Simulation summary

formula; symmetry; system; functional; remark; result; experiment
BiMn₂O₇V; Cm, monoclinic; under biaxial strain of -2% in the (001) plane; LAK; -; largest spin moment on one atom 3.731 μB; -
MgMnTi4O8; F-43m; -; MACE-MPA-0 (machine-learned potential); -; volume 11 Å³/atom; -
Ge₂LaNi₂; I4/mmm, tetragonal; [001] axis strained uniaxially by +1%; r2SCAN; -; lowest optical phonon at the zone centre (negative if imaginary) 32.17 cm⁻¹; -
Pb2SeS; P4/mmm; +2.4% uniaxial strain along [001], other dimensions held; CHGNet 0.3.0 (machine-learned potential); -; "energy relative to the unstrained cell 1.896 meV/atom; uniaxial stress, positive in tension 0.872 GPa"; -
AlCoLa₂O₆; P4/mmm, tetragonal; -; PBEsol; doubtful; largest spin moment on one atom 1.073 μB; -
NbO₁₂Ti₅; C2/m, monoclinic; -; PBEsol; -; "lattice constant a 8.817 Å; lattice constant b 6.570 Å; lattice constant c 7.176 Å; density 4.566 g/cm³; mean distance to the nearest neighbour 1.945 Å; β of the conventional cell 113.5 °"; -
dipalladium silicide; Fm3̄m, cubic; (001) in-plane biaxial strain of +1.5%, no out-of-plane cell relaxation; PET-OMat-S (machine-learned potential); -; "energy relative to the unstrained cell 6.971 meV/atom; mean in-plane stress, positive in tension 4.564 GPa"; -
FeNi; Imma, orthorhombic; -; EAM (force field); -; volume 10 Å³/atom; FeNi (P4/mmm): volume 11.49 Å³/atom (diffraction)
NbO₈Ti₃; C2/m, monoclinic; +2.4% uniaxial deformation along [100], cell otherwise fixed; revPBE; doubtful; density of states within about 0.4 eV of the Fermi level 0.363 states/eV per atom; -
CdSSeZn; P3m1, trigonal; [0001] axis strained uniaxially by -1.6%; PBEsol; -; theoretical band gap 0.7 eV; Cd0.5Zn0.5S0.5Se0.5 (wurtzite, P63mc): band gap 2.45 eV (film, 300 K, optical transmission)
Cu₃Se₂; P4̄2₁m, tetragonal; -; r2SCAN; -; theoretical band gap 0.0 eV; -
wurtzite AlSb; P63mc; -0.5% biaxial strain in the (11-20) plane; PBE; -; theoretical smallest direct gap 0.968 eV; unstrained AlSb (zincblende, F-43m): smallest direct gap 2.3 eV (0 K, at zone centre)